First-principles data

Calculations on CaMgHfZrN4 (P2/m) with DFT-PBEsol yield a longitudinal sound velocity vl (polycrystalline) of 7.306 km/s, an isotropic aggregate VS of 4.430 km/s and a Debye temperature (elastic) of 634.0 K.
With DFT (r2SCAN), we obtain for pyrite-type OsO2 an electrical resistivity at 300 K of 21.4 μΩ cm. As measured, OsO2 (P42/mnm) has a resistivity of 30.7 μΩ cm (295 K).
With PET-OMat-S (machine-learned potential), we obtain for ZrNb2Mo (P4/mmm, no. 123) a min. optical phonon freq. at Γ (imag. as negative) of 105.4 cm-1.
With HSE06+D3, we obtain for SbF3 (Cmcm) an atomic volume of 14.7 Å^3/atom. When SbF3 (Ama2) is measured, the volume is 16.76 Å³/atom (diffraction).
Calculations on Ba2PdCu (R3m) with optPBE-vdW yield a min. optical phonon freq. at Γ (imag. as negative) of 51.92 cm-1.
With AM05, we obtain for ScZn2SbSO5 (P1, no. 1) an effective mass of electrons of 0.30 mₑ.
With hybrid DFT (HSE06), we obtain for ordered In0.4Ga0.6Sb (Imm2, no. 44) a calculated minimum direct band gap of 0.414 eV. As measured, In0.4Ga0.6Sb (alloy, F-43m) has a band gap of 0.4 eV (polycrystal, 300 K, electrical and optical).
Calculations on FrInTe2 (P6_3/mmc, no. 194) with MS1 yield an effective mass of electrons of 0.31 mₑ.